| Crystal | Space group | System | Functional | Remark | Result | lab value |
|---|---|---|---|---|---|---|
| InCu | P-6m2, #187 | on the lattice of AgIn | r2SCAN | - | mean NN distance 2.965 Å; mean Cu-site bond distance (CN = 12) 3.083 Å | - |
| Nb2TaC3 | Cm, #8 | - | LAK | doubtful: it includes the strain energy of another functional's geometry | formation energy -0.20 eV/atom | - |
| ZnMgO2 | R3m, #160 | +2.4% biaxial strain in the (0001) plane | r2SCAN | without LO-TO splitting | ω_max(Γ) 540 1/cm | - |
| Ti2BiKO6 | P4/mmm, #123 | on the lattice of KBiHf2O6 | PBEsol | doubtful | directional harmonic mean hole mass ⟨1/m_h*⟩⁻¹ 1.698 mₑ | - |
| AuInP2O6 | C2, #5 | - | MACE-MPA-0+D3(BJ) (machine-learned potential) | without LO-TO splitting | ω_max(Γ) 1017 1/cm | - |
| WV3Li2O8 | C2/c, #15 | - | PBE+U | - | cell volume per atom 11.3 Å3/atom | - |
| calcium iodide | P42/mnm, #136 | - | r2SCAN | - | temperature of fusion (T_fus) 794.6 K | CaI2 (P-3m1): melting point 1052 K (single crystal, drop calorimetry) |
| KMnSe2 | R3m | - | PBE | not the ground state | cell volume per atom 25.1 Å3/atom | - |
| NaLiS2 | P63/mmc | +1.5% biaxial strain in the (0001) plane | r2SCAN | - | cell volume per atom 19.8 Å3/atom | - |
| BaPbAsBr | Pmm2 | - | TPSS | - | cell volume per atom 48.2 Å3/atom | - |
| NbW7 | P-4m2, #115 | -0.8% uniaxial strain along [100] | LAK | - | ΔE vs. the undeformed cell 1.700 meV per atom; uniaxial stress σ (positive in tension) -3.987 GPa | - |
| Rb2GeSe3 | C2/m, #12 | -0.8% uniaxial strain along [001] | PBE0@PBE | - | computed energy band gap 3.12 eV | - |
| Sn6WTi | C2/m, #12 | - | PBE | - | cell volume per atom 22.7 Å3/atom | - |
| Pt7PdGeSi7 | Pm | - | PBEsol | - | cell volume per atom 15.0 Å3/atom | - |
| AlNiAg | R3m, #160 | - | SevenNet-l3i5 (machine-learned potential) | - | G_VRH 26.80 GPa; Young's modulus (Voigt–Reuss–Hill average) 74.90 GPa; elastic constant C11 140.4 GPa; elastic constant C12 105.7 GPa; elastic constant C13 103.4 GPa; elastic constant C33 201.7 GPa | - |
| In6TeS2Se3 | - | nanosheet, -1.2% biaxial strain in its plane | HSE06@PBE | doubtful | E_vac − E_VBM 6.39 eV | - |
| PbZnSe2 | R3m | - | vdW-DF-cx | - | computed minimum direct band gap 1.373 eV | - |
| Al3PAsSb | P3m1 | - | PBE | - | θ_D from elastic constants 371.1 K; directional harmonic mean hole mass ⟨1/m_h*⟩⁻¹ 0.242 mₑ | - |
| rhenium ditelluride | P-3m1, #164 | - | LAK | doubtful: it includes the strain energy of another functional's geometry | relative energy vs. the 2H polytype -17.22 meV per atom | - |
| BiTi2LaO6 | R32, #155 | - | r2SCAN | - | formation energy -2.89 eV/atom | - |
| Mo2Se3Te | P3m1, #156 | +1.2% biaxial strain in the (0001) plane | HSE06@PBE | - | computed minimum direct band gap 1.548 eV | Mo2Se3Te (alloy, P63/mmc): optical gap 1.42 eV (1 layer, photoluminescence peak) |
| Sn5CaBa4O15 | P4/mmm, #123 | - | r2SCAN | - | computed minimum direct band gap 2.305 eV | - |
| SnGe | F-43m | - | PBE | - | a-axis lattice constant 6.219 Å; density 5.285 g cm⁻³; mean NN distance 2.693 Å | - |
| Li2RhAlO4 | P-3m1 | - | PBEsol | - | electron effective mass 0.89 mₑ | - |